Simulation summary

* ordered PbMgS1.75Se0.25 (space group Cm): PET-OMat-S (machine-learned potential) mean atomic volume 28.2 Å³ per atom
* paraelectric LiNbO3, under 4 GPa: PET-OMAD-S (machine-learned potential) mean atomic volume 10.3 Å³ per atom [observed: LiNbO3 (R-3c) at ambient pressure: volume = 10.29 Å³/atom (diffraction)]
* In2GaNAs2 (space group P3m1), under 4.5 GPa: PBE mean atomic volume 21.8 Å³ per atom
* Ge2SbInS5 (space group P3m1): r²SCAN+rVV10 ΔEf -0.41 eV per atom
* face-centered cubic Ni: PBE total magnetic moment per atom 0.65 μB per atom [observed: saturation moment per atom = 0.6 μB (bulk)]
* GeZrO4 (space group P-4m2): MACE-MPA-0 (machine-learned potential) (remark: without LO-TO splitting) highest phonon wavenumber at q = 0 (without LO–TO splitting) 670 cm-1 [observed: GeZrO4 (I41/a): highest zone-centre phonon = 802 cm⁻¹ (powder, Raman spectroscopy)]
* ScYAlN3 (space group P3m1): PET-MAD-S 1.6 (machine-learned potential) mean atomic volume 11.4 Å³ per atom
* GdCo5 (space group P6/mmm), -3% uniaxial strain along [0001]: WC electronic density of states near the Fermi level (within about 0.2 eV) 1.708 states/eV per atom, spin polarisation in the vicinity of the Fermi level -76.45 %, highest spin magnetic moment among all atomic sites 6.774 Bohr magnetons
* Mg2ZnO3 (space group P-3m1), +1.6% uniaxial strain along [1-100], other dimensions held: GLLB-SC CBM effective mass 0.38 m₀
* Ti4VCN4 (space group Immm), -1% equibiaxial strain in (001): PBE computed electronic band gap 0.00 eV
* ordered In0.5Ga0.5Te0.5Se0.5 (space group P2/m), under 2 GPa: r²SCAN computed electronic band gap 0.00 eV
* Pb2ZrTiO6 (space group P4mm), +2.4% biaxial strain in the (001) plane: PBEsol hole effective mass (harmonic mean over directions) 0.552 m₀
* RhAl3 (space group R-3m): LDA (VWN) electronic density of states near the Fermi level (within about 0.2 eV) 0.452 states/eV per atom, avg. Fermi velocity vF 5.964 10⁵ m/s
* ordered Zr0.25Ti0.75O2 (space group P2), under uniaxial strain of -1.6% in the [001] direction: r²SCAN (remark: doubtful) CBM effective mass 4.15 m₀
* YRuBi (space group F-43m): SevenNet-0 (machine-learned potential) (remark: without LO-TO splitting) highest phonon wavenumber at q = 0 (without LO–TO splitting) 136 cm-1
* HgZn3S3Se (space group P3m1): mBJ hole effective mass (harmonic mean over directions) 0.641 m₀